When a (110) film of IrV (about 8 Å thick) is calculated with DFT (PBEsol), the cell parameter a is 3.639 Å, the b-axis length is 3.847 Å, the mean nearest-neighbour (NN) spacing is 2.593 Å and the vertical distance between the top and bottom atoms is 5.643 Å.
When the (1 1 1) face of L12 MnNi₃ (film thickness 4.1 Å) is calculated with DFT (PBE), the net magnetic moment μ is 1.42 μB/atom.
When oxygen-site fluorine (F_{O}) (site 8 of 8) in HfTi₂SiO₈ in Pm (12.5% F doping) is calculated with DFT (PBEsol), the cell parameter a is 4.715 Å, the b-axis length is 3.013 Å, the unit-cell edge length c is 9.334 Å, the average distance from the dopant site to its 3 nearest neighbors is 2.498 Å and the atomic volume change ΔΩ/Ω_0 is 6.990 %.
When Pt₃Ni₅Si₈ in Pm is calculated with DFT (PBEsol), the density of states within about 0.4 eV of the Fermi energy is 0.308 states/eV per atom.
When a neutral silicon-site vacancy (V_{Si}) (site 3 of 3) in Ge₃Si₅ in Cmm2 (32 atoms per supercell) is calculated with DFT (PBEsol), the calculated gap between the highest occupied and lowest unoccupied levels is 0.000 eV.
When HfTiO₄ (hafnium titanate) in P2₁/m is calculated with MACE-MPA-0 (machine-learned potential) (remark: doubtful), the volume is 19.2 Å³ per atom.
We ran DFT-LDA on the (1 0 0) face of GeSiO₄ in Pmn2₁ (film thickness 5.6 Å) and found that its calculated VBM–CBM gap is 2.68 eV.
When a neutral oxygen-site vacancy (V_{O}) (site 1 of 3) in Sn₃GeO₈ in Cmmm (24-atom simulation cell, with respect to the elemental phases) is calculated with MACE-MPA-0 (machine-learned potential), the formation energy E_f is 4.13 eV.
When the (1 1 0) face of RuRhAl₂ in P4/mmm (film thickness 6.3 Å) is calculated with r2SCAN meta-GGA, the surface formation energy is 2.38 J/m2.
When fcc cobalt is calculated with DFT (PBEsol), the elastic stiffness coefficient c44 is 157.9 GPa, the largest local magnetic moment (spin contribution) is 1.604 μ_B, the ν_H is 0.295, the aggregate compressional wave velocity V_P is 6.335 km s⁻¹, the transverse wave speed c_T in a polycrystalline solid is 3.414 km s⁻¹ and the Debye characteristic temperature from elastic data is 520.4 K. Experimentally, it has a C44 of 92 GPa (298 K), a Poisson's ratio of 0.337 (β (fcc), 298 K) and a Debye temperature of 410 K (cubic). Experimentally, Co (cubic close-packed (fcc), nanocrystalline, Fm-3m) has an ordered moment of 1.8 μB (film, 21.6 nm, for Co, 300 K, SQUID magnetometry). Experimentally, Co (fcc + hcp) has a longitudinal speed of sound of 5.749 km/s (polycrystal, cast, mixed 33% fcc and 67% hcp) and a transverse speed of sound of 2.98 km/s (polycrystal, cast, mixed 33% fcc and 67% hcp).
When CoAl6 in C2/m is calculated with optB88-vdW, the density of states within about 0.2 eV of the Fermi energy is 0.438 states/eV per atom.
When a nanosheet of SnPt₂Se₆ in C2/m (2-layer-thick film) is calculated with DFT-LDA, the calculated VBM–CBM gap is 0.39 eV.
When the (1 0 0) face of TiNbSi₄ in Pmma (film thickness 3.6 Å) is calculated with DFT-LDA, the density of states within about 0.2 eV of the Fermi energy is 0.719 states/eV per atom.
We ran DFT (PBE) on a nanosheet of HfPtS₄ and found that its ionization energy is 6.14 eV.
We ran DFT (PBEsol) on GaNb₄Se₈ in F4̄3m and found that its calculated VBM–CBM gap is 0.00 eV. As measured, GaNb4Se8 (F-43m) has a band gap of 0.12 eV (cubic lacunar spinel (high-temperature phase), single crystal, four-probe dc resistivity).
When Mo₃WS₄Se₄ in R3m is calculated with HSE06 hybrid DFT, the calculated direct band gap is 2.017 eV.
We ran SevenNet-l3i5 (machine-learned potential) on a neutral H interstitial in diamond-cubic Ge in Fd-3m (32-atom cell, from the pure elements) and found that its formation energy E_f is 0.82 eV.
When nitrogen-site sulfur (S_{N}) (site 1 of 2) in Ga₃N₂As in P3m1 (on 1 of 8 sublattice sites) is calculated with r2SCAN meta-GGA, the cell parameter a is 3.537 Å, the unit-cell edge length c is 8.698 Å, the average distance from the dopant site to its 4 nearest neighbors is 2.401 Å and the atomic volume change ΔΩ/Ω_0 is 6.336 %.
When the (0 0 1) face of NaCl-type tin monoselenide (film thickness 12.0 Å) is calculated with MACE-MPA-0 (machine-learned potential), the surface formation energy is 0.09 J/m2.
When tellurium-site arsenic (As_{Te}) in Ti₂CTe₂ in I4/mmm (on 1 of 10 sublattice sites) is calculated with DFT-LDA, the density of states within about 0.4 eV of the Fermi energy is 0.677 states/eV per atom.
When Ag (elemental silver) in Fm3̄m is calculated with DFT (PBE) (remark: doubtful), the density of states within about 0.4 eV of the Fermi energy is 0.303 states/eV per atom.
When the (0001) surface of alpha-quartz SiO2 in P3221 (9.1 Å film) is calculated with PBE+D4, the calculated direct band gap is 4.042 eV. Experimentally, bulk SiO2 (P42/mnm) has an optical gap of 8.75 eV (single crystal, 290 K, optical absorption threshold).
We ran DFT (PBE) on the (0 0 1) face of WMo₂Si₆ in C222 (film thickness 19.9 Å) and found that its surface formation energy is 1.92 J/m2.
We ran DFT (PBE) on the (0 1 0) face of HfZrN in Cmmm (film thickness 15.4 Å) and found that its E_vac − E_F is 3.30 eV.